DFT results

1. trigonal TaTi2Si3C6 [P3m1, no. 156]: HSE06 hybrid DFT (remark: doubtful: it includes the strain energy of another functional's geometry) formation energy -0.08 eV/atom
2. tetragonal Ta4ZrC4 [I4/m, no. 87]: DFT (PBEsol) formation energy -0.74 eV/atom
3. trigonal Rb2Sn2AsBi [P3m1, no. 156]: SevenNet-l3i5 (machine-learned potential) formation energy -0.33 eV/atom
4. tetragonal ZnCdSi2As4 [I-4, no. 82]: DFT (PBEsol) formation energy -0.12 eV/atom
5. trigonal Sn6GeSi5 [P3m1, no. 156]: DFT (PBEsol) formation energy 0.14 eV/atom
6. Ba3Sr2Nb4O15 [P3m1]: HSE06 hybrid DFT formation energy -3.07 eV/atom
7. rhombohedral KRuO3 [R-3, no. 148]: r2SCAN+rVV10 (remark: doubtful: it includes the strain energy of another functional's geometry) formation energy -1.40 eV/atom
8. Y2Au3Si [Pmm2]: MACE-MPA-0 (machine-learned potential) formation energy -0.79 eV/atom
9. orthorhombic Mg2Hg2S3Se [Cmm2, no. 35]: MACE-MPA-0 (machine-learned potential) formation energy -0.75 eV/atom
10. Pd2Cu7Sn3 [Imm2]: r2SCAN+rVV10 formation energy -0.12 eV/atom
11. orthorhombic Sc8Mn3SnN2 [Amm2, no. 38]: r2SCAN meta-GGA formation energy -0.58 eV/atom
12. tetragonal HfIr5Al4 [P4/mmm, no. 123]: DFT-LDA (remark: doubtful: it includes the strain energy of another functional's geometry) formation energy -0.93 eV/atom
13. Sc3IrZn2 [I4/mmm], I4/mmm order with 67% unlike pairs: DFT (PBEsol) formation energy -0.62 eV/atom
14. monoclinic Al3GaGe4Se4 [C2/m, no. 12]: r2SCAN+D3(BJ) formation energy -0.54 eV/atom
15. CoPt12Li3 [P4/mmm]: r2SCAN meta-GGA (remark: doubtful: it includes the strain energy of another functional's geometry) formation energy -0.38 eV/atom
16. CoNi2Zn [P4/mmm]: WC formation energy -0.10 eV/atom
17. trigonal PbV2O6 [P-31m, no. 162]: DFT (PBEsol) formation energy -2.13 eV/atom; vs expt.: PbV2O6 (Pnma): formation enthalpy = -1842 kJ/mol (room-temperature solution calorimetry)
18. monoclinic In3Ga3AsP5 [Pm, no. 6]: DFT (PBEsol) formation energy -0.21 eV/atom
19. orthorhombic Mg2Zn3SeSTe3 [C2221, no. 20]: r2SCAN meta-GGA formation energy -0.84 eV/atom
20. hexagonal Hf4RuAlC2 [P-6m2, no. 187]: r2SCAN meta-GGA formation energy -0.74 eV/atom
21. cubic MgTaPt2 [Fm-3m, no. 225]: HSE06 hybrid DFT formation energy -0.72 eV/atom
22. Cs4Au2BiP [Amm2]: r2SCAN meta-GGA formation energy -0.57 eV/atom
23. tetragonal Ga2CS [I-42d, no. 122]: HSE06 hybrid DFT formation energy -0.24 eV/atom
24. Nb3Co2NiSi3 [P3m1]: r2SCAN meta-GGA formation energy -0.28 eV/atom